First-principles data

1. Al$_2$Fe$_2$La$_2$C (C2/m, No. 12): SevenNet-l3i5 (machine-learned potential) bulk modulus K 91 GPa
2. GaTi$_2$ (Cmcm, No. 63): PBEsol calculated band gap E$_g$ 0.00 eV
3. Co5Ni (P4/mmm): r²SCAN net magnetization 1.66 Bohr magnetons per atom
4. BiMn$_2$ (P4/nmm, No. 129): TASK (remark: not the ground state) density of electronic states g(E) within roughly 0.2 eV on either side of the Fermi level 0.616 states/eV per atom, spin polarization P close to the Fermi level -50.76 %, largest atomic spin magnetic moment 4.267 μ_B
5. AlGa$_3$PSb$_3$ (Pmm2, No. 25): HSE06 lowest zone-centre optic mode frequency (negative when imaginary) 54.66 1/cm
6. GaInAuCa (C2/m, No. 12), pressure: 3 GPa: r²SCAN density of electronic states g(E) within roughly 0.2 eV on either side of the Fermi level 0.286 states/eV per atom
7. Au$_3$Pd$_5$Pt$_4$ (Cm, No. 8): r²SCAN average volume per atom 15.6 Å^3/atom
8. Sn$_3$PdSr$_2$ (Cm, No. 8): HSE06 heat of formation -0.69 eV per atom
9. Sr2Mg2Pd2Sn3Ge (C2): PET-OMat-S (machine-learned potential) Hill-averaged shear modulus G$_H$ 23.02 GPa, VRH-averaged elastic modulus E 60.08 GPa, ω$_{max}$(Γ) of the simulation cell 276.9 1/cm, energy relative to the composition-weighted average of SrMgPdGe$_2$ and SrMgPdSn$_2$ in their I$\bar{4}$m2 forms -0.544 meV atom⁻¹, Poisson's ratio ν$_H$ in the Hill approximation 0.305, v$_L$ (polycrystal) 3.744 km/s
10. Cd$_5$Se$_3$Te$_2$ (R3m, No. 160), +1.5% strain along [0001], no Poisson relaxation: HSE06 calculated E$_g$^dir 0.915 eV, E$_{strain}$ 1.648 meV atom⁻¹, σ$_{uniaxial}$ (tensile > 0) 1.114 GPa; vs observed: CdSe0.6Te0.4 (hexagonal, P63mc): band gap 1.55 eV (film, optical absorption)
11. Cd3Se2Te (P3m1), +3% biaxial strain in the (0001) plane, other dimensions held: HSE06 calculated band gap E$_g$ 0.95 eV
12. GaLaY$_2$N (P4/mmm, No. 123): r2SCAN+SOC average volume per atom 23.0 Å^3/atom
13. In$_2$CdSiN$_4$ (I$\bar{4}$2m, No. 121), pressure: 10 GPa: DD-RSH-CAM calculated E$_g$^dir 2.550 eV
14. LaBaS$_2$ (C2/m, No. 12): r²SCAN calculated band gap E$_g$ 0.00 eV
15. NbAlO$_4$ (Cmmm, No. 65), using the TiNbO$_4$ cell parameters: MACE-MPA-0 (machine-learned potential) (remark: without LO-TO splitting) top zone-centre optical mode 690 1/cm
16. AgPtTi (I4mm, No. 107): PBEsol heat of formation -0.53 eV per atom
17. In2Al3As3P2 (Imm2): PBEsol heat of formation -0.35 eV per atom
18. Sn$_2$OBr$_2$ (C2/m, No. 12): r2SCAN+rVV10 ρ 4.664 g/cm^3, average nearest-neighbor distance 2.373 Å, a 10.71 Å, lattice parameter b 9.532 Å, cell parameter along the c axis 6.200 Å, conventional unit-cell parameter β 111.5 °
19. CuCo$_2$Si$_2$ (P4/mbm, No. 127): MACE-MPA-0 (machine-learned potential) C$_{11}$ 167.8 GPa, C$_{12}$ 276.9 GPa, C$_{13}$ 131.2 GPa, C$_{33}$ 384.4 GPa, C$_{44}$ 81.93 GPa
20. BiGeTe$_2$ (R$\bar{3}$m, No. 166): vdW-DF2 lowest zone-centre optic mode frequency (negative when imaginary) -44.03 1/cm
21. IrDySi$_3$ (I4mm, No. 107): r²SCAN lowest zone-centre optic mode frequency (negative when imaginary) 99.89 1/cm
22. Sc$_2$InYTe$_2$ (P4mm, No. 99): PBEsol average volume per atom 25.4 Å^3/atom
23. Pt7Ni2 (P-31m), +2.4% biaxial strain in the (11-20) plane: r²SCAN lowest zone-centre optic mode frequency (negative when imaginary) 53.84 1/cm
24. Sc2Te2Se (Cc), +3% shear strain between [010] and [001]: r²SCAN lowest zone-centre optic mode frequency (negative when imaginary) 59.92 1/cm